SiO2 in P2_1/c by optB86b-vdW -> average electron effective mass 0.58 m_0 [experiment: SiO2 (amorphous): electron mass = 0.5 m_e (film, tunnelling effective mass, thermally grown thin oxide, Fowler-Nordheim tunnelling)]
Ni in Fm-3m, -1.5% uniaxial deformation along [111] by MACE-MPA-0 (machine-learned potential) -> volume 10.8 Å³/atom [experiment: unstrained Ni (Fm-3m): volume = 10.94 Å³/atom (diffraction)]
As3TeS2 in P-3m1 by HSE06+D3(BJ) -> theoretical lowest direct band-gap energy E_dir 0.711 eV
V2AlN in P6_3/mmc by HSE06 hybrid DFT -> density of states within about 0.2 eV of the Fermi energy 0.428 states/eV per atom
Se in C2/c by PBEsol+D3 -> average electron effective mass 0.23 m_0
MgPb4S5 in R-3m, -1.5% uniaxial deformation along [11-20] by DFT (PBEsol) -> volume 23.9 Å³/atom
YHfPt2 in P4/mmm by RPA@r²SCAN -> ΔE_f -1.12 eV atom⁻¹
Cr3Ge in Fm-3m, +1% biaxial (111) strain at constant perpendicular cell length by HSE06 hybrid DFT -> density of states within about 0.2 eV of the Fermi energy 0.427 states/eV per atom, spin polarisation in the vicinity of the Fermi level -89.34 %, maximum site-projected spin moment 3.259 μ_B
NaLiNb2S4 in P-3m1 by r²SCAN+D3(BJ) -> ΔE_f -1.57 eV atom⁻¹
Ba2MnWO6 in I4/mmm by CHGNet 0.3.0 (machine-learned potential) (remark: not the ground state) -> volume 14.5 Å³/atom
Ba2Pd3O5 in Cmmm by HSE06 hybrid DFT (remark: doubtful: it includes the strain energy of another functional's geometry) -> ΔE_f -1.44 eV atom⁻¹
α-B, (11-20)-plane biaxial strain: +1.6% by PBE0 -> theoretical lowest direct band-gap energy E_dir 3.176 eV [experiment: B (amorphous): smallest direct gap = 2.08 eV (298 K, onset of direct absorption, tentative assignment, 0.37 um film, optical absorption)]
Sr3Zn4Si2 in C2/m by r2SCAN meta-GGA -> shortest Si–X distance (X in the first shell) 2.461 Å, maximum distance from Si to its first-shell neighbors 2.492 Å
CrRh4CuAl2 in P4/mmm by DFT-LDA -> magnetic moment 0.26 μB/atom
CuLuTe2 in R-3m by TASK -> theoretical band gap E_g 1.07 eV
In3Te4 in R-3m, -1.6% uniaxial deformation along [1-100] by r²SCAN+D3(BJ) -> mean transverse strain ε_trans 0.503 %
MgTiO3 in R32, R32 order with 12% unlike pairs by SCAN+rVV10 -> average electron effective mass 3.49 m_0
MgAuZn2Ge in I4mm by r2SCAN meta-GGA -> ΔE_f -0.18 eV atom⁻¹
BeHgGe2P4 in Ama2 by B3LYP -> theoretical band gap E_g 1.01 eV
D019 Fe3Ge in P6_3/mmc by DFT-LDA -> magnetic moment 1.42 μB/atom [experiment: saturation moment per atom = 1.65 μB (ε (hexagonal))]
HgMgSeTe in P3m1 by SevenNet-0 (machine-learned potential) -> bulk modulus K 38 GPa
Ge4SeTe3 in Cm, +3.6% shear strain between [010] and [001] by r2SCAN meta-GGA -> energy difference ΔE with respect to the unstrained lattice 5.004 meV per atom, shear stress 1.645 GPa
Ba2CoZnN in P4/mmm by r2SCAN meta-GGA -> second-order elastic constant C33 226.4 GPa, second-order elastic constant C44 22.11 GPa, Poisson's ratio from the Hill-averaged bulk and shear moduli 0.282, longitudinal wave velocity of the polycrystalline aggregate 4.081 km/s, transverse acoustic velocity v_T in polycrystalline form 2.250 km/s, Debye temperature derived from elastic moduli 260.1 K
SnGe7 in P-4m2 by PET-OMat-S (machine-learned potential) -> G_H 35.22 GPa, E_Hill 85.99 GPa, second-order elastic constant C11 103.3 GPa, second-order elastic constant C12 15.63 GPa, second-order elastic constant C13 35.00 GPa, second-order elastic constant C33 84.14 GPa
SnGeS2Se2, ultrathin sheet by DFT (PBEsol) (remark: without LO-TO splitting) -> highest-frequency Γ mode without LO–TO splitting 347 cm⁻¹
Ta3NbMo2 in I4/mmm, I4/mmm order with 56% unlike pairs by r2SCAN meta-GGA -> volume 17.1 Å³/atom
WCo6 in I4/mmm by r2SCAN meta-GGA -> volume 11.6 Å³/atom
Mg2Hg2Zn3CuS8 in Pm by PBEsol+D3(BJ) -> density of states within about 0.4 eV of the Fermi energy 0.299 states/eV per atom
CaTaN2 in I4_1/amd by DFT-LDA -> density of states within about 0.2 eV of the Fermi energy 0.308 states/eV per atom
RbCoBiCl6 in P312, spins ferromagnetic by HSE06 hybrid DFT -> maximum site-projected spin moment 2.675 μ_B
LaPd2Sb in Fm-3m by mBEEF -> volume 20.9 Å³/atom
IrPt4Ag3 in P3m1 by r2SCAN meta-GGA -> density of states within about 0.2 eV of the Fermi energy 0.974 states/eV per atom, spin polarisation in the vicinity of the Fermi level -0.62 %